Computed values

At the r²SCAN level, B2 CoGa (space group Pm-3m) (remark: without LO-TO splitting) shows a highest Γ-point phonon frequency of 245 1/cm.
According to PBEsol0, spinel Ni₂GeO₄ ((001) biaxial strain, ε = -2%) (remark: without LO-TO splitting) has a highest Γ-point phonon frequency of 811 1/cm.
At the r²SCAN level, α-Hf ((101̄0) biaxial strain, ε = -1%) (remark: without LO-TO splitting) shows a highest Γ-point phonon frequency of 105 1/cm.
According to r²SCAN, BaPt₂Zn₂ (space group I4/mmm) (under +2.25% shear between [100] and [001]) (remark: without LO-TO splitting) has a highest Γ-point phonon frequency of 170 1/cm.
At the PBEsol level, LaLiSTe (space group R3̄m) (remark: without LO-TO splitting) shows a highest Γ-point phonon frequency of 307 1/cm.
At the PBEsol level, FeB-type HfSi (remark: without LO-TO splitting) shows a highest Γ-point phonon frequency of 412 1/cm.
According to r²SCAN, MoSTe (space group F4̄3m) (remark: without LO-TO splitting) has a highest Γ-point phonon frequency of 428 1/cm.
According to HSE06, InGa₃As₃Sb (space group P3m1) (remark: without LO-TO splitting) has a highest Γ-point phonon frequency of 263 1/cm.
According to SevenNet-0 (machine-learned potential), ZnBi₂ZrO₆ (space group R3) (remark: without LO-TO splitting) has a highest Γ-point phonon frequency of 631 1/cm.
According to r²SCAN+rVV10, HfZrSe₃Te (space group P3m1) ((0001) biaxial strain, ε = +1%) (remark: without LO-TO splitting) has a highest Γ-point phonon frequency of 248 1/cm.
At the r²SCAN level, La₂Rh (space group R3̄m) (remark: without LO-TO splitting) shows a highest Γ-point phonon frequency of 129 1/cm.
At the PET-OMAD-S (machine-learned potential) level, CaIrGaZn (space group R3m) (remark: without LO-TO splitting) shows a highest Γ-point phonon frequency of 232 1/cm.
At the PBEsol level, BaSbO₃ (space group R3) (in the BaBiO₃ lattice) (remark: without LO-TO splitting) shows a highest Γ-point phonon frequency of 605 1/cm. Measurements on unstrained BaSbO3 (breathing-distorted cubic perovskite, Fm-3m) find a highest zone-centre phonon of 672 cm⁻¹ (powder, Raman scattering).
At the r²SCAN level, Ca2Si3O8 (space group C2/m) (on the lattice of Ca2Ge3O8) (remark: without LO-TO splitting) shows a highest Γ-point phonon frequency of 753 1/cm.
According to r²SCAN, Ti₂CoAl₃ (space group R3̄m) (remark: without LO-TO splitting) has a highest Γ-point phonon frequency of 550 1/cm.
According to SevenNet-l3i5 (machine-learned potential), BaZrSe₂ (space group P6₃/mmc) (remark: without LO-TO splitting) has a highest Γ-point phonon frequency of 216 1/cm.
According to PBEsol, TiV₂Ru (space group F4̄3m) (pressure: 9 GPa) (remark: without LO-TO splitting) has a highest Γ-point phonon frequency of 307 1/cm.
According to PBEsol, Tl₃SbSe₃ (space group R3m) (remark: without LO-TO splitting) has a highest Γ-point phonon frequency of 196 1/cm.
At the HSE06 level, TiAl3-type TaPd₃ ((001) biaxial strain, ε_∥ = +3%, ε_⊥ = 0) (remark: without LO-TO splitting) shows a highest Γ-point phonon frequency of 187 1/cm.
According to HSE06, Ag₂AsGaO₄ (space group P3̄m1) (in the Ag₂InGaO₄ lattice) (remark: without LO-TO splitting) has a highest Γ-point phonon frequency of 661 1/cm.
At the HSE06 level, Ca₃PN₃ (space group P4/mmm) (in the Ca₃BN₃ lattice) (remark: without LO-TO splitting) shows a highest Γ-point phonon frequency of 1187 1/cm.
According to r²SCAN, Mg₂Zn₂HfSnO₈ (space group C2/m) (remark: without LO-TO splitting) has a highest Γ-point phonon frequency of 687 1/cm.
At the PBEsol level, YSc₃In₂N₆ (space group P2/m) (remark: without LO-TO splitting) shows a highest Γ-point phonon frequency of 609 1/cm.
At the PET-MAD-S 1.6 (machine-learned potential) level, rock-salt GaAs (space group Fm-3m) (remark: without LO-TO splitting) shows a highest Γ-point phonon frequency of 114 1/cm. As measured, GaAs (F-43m) has a highest zone-centre phonon of 269 cm⁻¹ (far-infrared ellipsometry).